{"formula": "hexagonal Sr2CoIn3", "sg": "P63/mmc, #194", "xc": "PBE", "ΔE_f [eV atom⁻¹]": -0.2}
{"formula": "orthorhombic RhCu2Al3", "sg": "Fmm2, #42", "xc": "PBEsol", "atomic volume [Å³ per atom]": 14}
{"formula": "cubic LiPdAl2", "sg": "Fm-3m, #225", "xc": "LDA", "atomic volume [Å³ per atom]": 13, "experiment": "volume = 13.81 Å³/atom (diffraction)"}
{"formula": "trigonal AgAlTe2 (silver aluminium telluride)", "sg": "P-3m1, #164", "xc": "PET-OMat-S (machine-learned potential)", "bulk modulus [GPa]": 54}
{"formula": "orthorhombic CoNiAl2", "sg": "Imm2, #44", "xc": "PBEsol", "net spin moment [μB/atom]": 0.1}
{"formula": "rhombohedral PbSnSTe", "sg": "R3m, #160", "case": "+1.2% (11-20) biaxial strain", "xc": "PET-OMat-S (machine-learned potential)", "E_strained − E_unstrained [meV/atom]": 1.360, "half-trace of the in-plane stress tensor (compression negative) [GPa]": 0.586}
{"formula": "PbF2", "sg": "Fm-3m", "case": "+2.4% biaxial strain in the (001) plane", "xc": "vdW-DF", "remark": "doubtful", "m_h* (harmonic average over directions) [m₀]": 5.001}
{"formula": "orthorhombic ScAgSTe", "sg": "Pmm2, #25", "xc": "PET-OMat-S+D3(BJ) (machine-learned potential)", "ΔE_f [eV atom⁻¹]": -1.0}